Simulation summary

According to DFT-PBEsol, the (111) surface of cubic Sc<sub>6</sub>In<sub>2</sub>N (Fm-3m) (10.3 Å thick film) has a computed band-gap energy of 0.00 eV. At the vdW-DF3-opt2 level, a two-dimensional structure of monoclinic GeSeTe (C2/m) (2L) shows a computed band-gap energy of 0.00 eV. According to hybrid DFT (HSE06), a thin film exposing the (001) face of Ag<sub>4</sub>SnSe<sub>5</sub> (thickness ~8 Å, Zr replacing the outermost Sn atoms) has a computed band-gap energy of 0.00 eV. At the hybrid DFT (HSE06) level, monoclinic Cu<sub>2</sub>HgGeTeS<sub>3</sub> (Cm) shows a computed band-gap energy of 0.88 eV. At the hybrid DFT (HSE06) level, the (100) surface of tetragonal In<sub>5</sub>P<sub>2</sub>As<sub>3</sub> (I-4m2) (6.4 Å thick film) shows a computed band-gap energy of 1.04 eV. Measurements on In5P2As3 (alloy, F-43m) find a band gap of 0.79 eV (film, 77 K, photoluminescence). At the DFT (r2SCAN) level, the (11-20) surface of trigonal SrCaNi<sub>3</sub> (P3m1) (8.0 Å thick film) shows a computed band-gap energy of 0.00 eV. At the hybrid DFT (HSE06) level, the (11-20) surface of hexagonal Ti<sub>2</sub>VC (P6<sub>3</sub>/mmc) (7.3 Å thick film) shows a computed band-gap energy of 0.00 eV. At the GW (G0W0@HSE06) level, Sb2Se2S (Cm) shows a computed band-gap energy of 0.82 eV. Measurements on Sb2Se2S (alloy, Pnma) find a band gap of 1.25 eV (nanostructure, optical absorption).